| Crystal | Symmetry | Case | Functional | Remark | Result | expt. |
|---|---|---|---|---|---|---|
| VNbCB | R3m | - | PBEsol | - | ρ_calc 6.698 g/cm^3; mean nearest-neighbour distance 2.141 Å; a-axis length 3.083 Å; lattice constant c 15.06 Å; average distance from the B site to its 6 nearest neighbors 2.204 Å | - |
| InPS₄ | I4̄ | - | PET-OMat-S+D3(BJ) (machine-learned potential) | - | mean atomic volume 24 A^3/atom | volume = 23.87 Å³/atom (diffraction) |
| Li2AuGe | F-43m | - | LDA | - | density of states within about 0.2 eV of the Fermi energy 0.249 states/eV per atom; avg. Fermi velocity vF 9.912 10⁵ m/s | - |
| BN | P6̄m2 | - | LDA (VWN) | - | CBM effective mass 0.81 m0 | - |
| ordered In₀.₅Ga₀.₅N | P3m1 | (0001) biaxial strain, ε = +2.4% | GFN1-xTB (tight binding) | - | energy relative to the unstrained structure 8.258 meV per atom; direction-averaged in-plane stress σip (positive for tension) 3.572 GPa | - |
| hexagonal close-packed Lu | - | - | LDA | - | density of states within about 0.2 eV of the Fermi energy 1.584 states/eV per atom; avg. Fermi velocity vF 3.091 10⁵ m/s | - |
| ordered In₀.₂₅Al₀.₇₅Sb | P4̄3m | - | optB88-vdW | - | mean atomic volume 32 A^3/atom | - |
| ordered KMgSb₀.₂₅P₀.₇₅ | I4mm | - | PBEsol | - | formation enthalpy -0.6 eV atom⁻¹ | - |
| ZrRuCoSi2 | I-4m2 | - | PBEsol | doubtful: the average over energy may be far from the value at the Fermi level itself, and can even change the other way | density of states within about 0.2 eV of the Fermi energy 0.493 states/eV per atom | - |
| SrSn₃Te₄ | Pm3̄m | - | PBEsol | - | Hill shear modulus 23.66 GPa; isotropic Young's modulus in the Voigt–Reuss–Hill (VRH) scheme 60.34 GPa; largest normal-mode wavenumber at the simulation cell's Brillouin-zone center 160.0 cm-1; VRH Poisson's ratio 0.275; longitudinal sound velocity vl (polycrystalline) 3.539 km s⁻¹; shear sound speed (polycrystalline) 1.971 km s⁻¹ | - |
| Y₃Cu₂Au | P3̄m1 | - | PBEsol | - | formation enthalpy -0.4 eV atom⁻¹ | - |
| cubic Li₂S | - | - | PBE | - | mean atomic volume 16 A^3/atom | volume = 15.62 Å³/atom (diffraction) |